{"compound": "AlMgRu4Sc2", "space_group": "No. 123", "system": "Sc_Mg⁰ defect, 32-atom cell", "method": "r2SCAN+D3(BJ)-ATM", "average DOS within approximately ±0.4 eV of the Fermi level [states/eV per atom]": 0.886}
{"compound": "Nb2Cu", "system": "(001) film, about 9 Å thick, with V for the outermost Nb", "method": "DFT (LDA)", "remark": "doubtful", "workfunction [eV]": 3.79}
{"compound": "AuMgPdZn", "space_group": "No. 216", "system": "(110) facet, 13.3 Å film", "method": "DFT-r2SCAN", "workfunction [eV]": 4.36}
{"compound": "Nb2O7Sr2", "space_group": "No. 36", "method": "DFT-PBEsol", "formation energy from the elements [eV per atom]": -3.06}
{"compound": "BrI3O2Y4", "space_group": "No. 8", "method": "vdW-DF-cx", "average DOS within approximately ±0.4 eV of the Fermi level [states/eV per atom]": 0.534}
{"compound": "As4BaO16SrZr2", "space_group": "No. 12", "method": "DFT-HSE06", "calculated bandgap [eV]": 5.59}
{"compound": "AlCa2Zn3", "space_group": "No. 8", "system": "(010) facet, 8.9 Å film", "method": "DFT (LDA)", "workfunction [eV]": 3.63}
{"compound": "Pt3PdNi4", "space_group": "P4mm", "system": "(110) surface, 7.6 Å film", "method": "DFT-PBEsol", "average DOS within approximately ±0.2 eV of the Fermi level [states/eV per atom]": 1.641, "spin polarisation near the Fermi level [%]": -53.57, "maximum spin magnetic moment on a single atom [μ_B]": 0.831}
{"compound": "Al2O5Sn", "space_group": "No. 63", "system": "Ga_Sn defect, 1 in 6", "method": "rMS-RPBEl", "net spin magnetisation per cell [μ_B]": 1, "maximum spin magnetic moment on a single atom [μ_B]": 0.213}
{"compound": "Al2Ir3RhW2", "space_group": "No. 107", "method": "DFT-HSE06", "average DOS within approximately ±0.4 eV of the Fermi level [states/eV per atom]": 0.185, "isotropic shear modulus μ (Hill approximation) [GPa]": 183.9, "Hill-averaged Young's modulus [GPa]": 458.8, "maximum phonon frequency at Γ (simulation cell) [1/cm]": 383.0, "mixing energy relative to WRh2Al and WIr2Al in the P4/mmm structure [meV per atom]": -4.902, "Poisson's ratio (Hill)": 0.248}
{"compound": "CdAl4P4Se", "space_group": "R3m", "system": "neutral P vacancy (site 3 of 4), 40-atom cell", "method": "DD-r2SCANH", "remark": "doubtful", "calculated largest E_g near the Fermi energy [eV]": 0.892, "net spin magnetisation per cell [μ_B]": 0.500, "maximum spin magnetic moment on a single atom [μ_B]": 0.047}
{"compound": "Fe5Co3Pt2", "space_group": "P4/mmm", "method": "SevenNet-l3i5 (machine-learned potential)", "frequency of the lowest Γ-point optical mode (negative values denote imaginary frequencies) [1/cm]": 49.19}
{"compound": "CN2O2Y2", "space_group": "No. 164", "system": "(11-20) facet, 9.2 Å film", "method": "DFT-HSE06", "average distance from each atom to its closest neighbor [Å]": 1.762, "slab thickness between the outermost nuclei [Å]": 7.386, "separation of the closest pair of atoms [Å]": 1.222}
{"compound": "AuCa3Pd8", "space_group": "No. 160", "system": "Cu_Au defect, 1 in 4", "method": "SG4", "average DOS within approximately ±0.4 eV of the Fermi level [states/eV per atom]": 0.556}
{"compound": "S3SeSi8", "space_group": "No. 8", "method": "r2SCAN+rVV10", "mean atomic volume [A^3/atom]": 21.6}
{"compound": "N8Ti3Zr5", "space_group": "No. 123", "system": "Nb_Zr defect (site 3 of 3), 10% Nb", "method": "DFT (LDA)", "average DOS within approximately ±0.4 eV of the Fermi level [states/eV per atom]": 0.401}
{"compound": "B4Y", "space_group": "No. 127", "system": "(101) facet, 3.5 Å film", "method": "DFT-PBEsol", "average DOS within approximately ±0.2 eV of the Fermi level [states/eV per atom]": 0.370}
{"compound": "C4HfMoNb2", "space_group": "No. 12", "system": "(010) facet, 7.9 Å film", "method": "optPBE-vdW", "remark": "doubtful: it includes the strain energy of another functional's geometry", "E_surf [J m-2]": 3.11}
{"compound": "GaIn4P4Sb", "space_group": "No. 44", "method": "PET-OMat-S+D3(BJ) (machine-learned potential)", "isotropic shear modulus μ (Hill approximation) [GPa]": 28.26, "Hill-averaged Young's modulus [GPa]": 73.31, "Poisson's ratio (Hill)": 0.297, "estimated Vickers hardness (empirical correlation) [GPa]": 4.268, "longitudinal sound speed in the polycrystalline material [km/s]": 4.456, "S-wave velocity of the polycrystalline material [km/s]": 2.395}
{"compound": "C2WY", "space_group": "No. 62", "system": "(110) facet, 4.3 Å film", "method": "mTASK", "workfunction [eV]": 2.96}
{"compound": "Hf2SnS6", "system": "neutral Hf vacancy in a sheet, 36-atom cell", "method": "DFT-PBEsol", "ionization potential (IP) [eV]": 6.39}
{"compound": "BiInO3", "space_group": "No. 33", "method": "MACE-MPA-0 (machine-learned potential)", "mean atomic volume [A^3/atom]": 14.6, "observed": "volume 13.99 Å³/atom (diffraction)"}
{"compound": "S4TaW", "space_group": "No. 59", "system": "2D form, 1 layer", "method": "r2SCAN+D3(BJ)+SOC", "formation energy from the elements [eV per atom]": -1.03}
{"compound": "Al4As3GaSb2", "space_group": "No. 119", "system": "Sn_Al defect (site 1 of 2), 1 in 20", "method": "DFT-HSE06", "calculated largest E_g near the Fermi energy [eV]": 1.204, "calculated occupied-unoccupied gap [eV]": 0.000}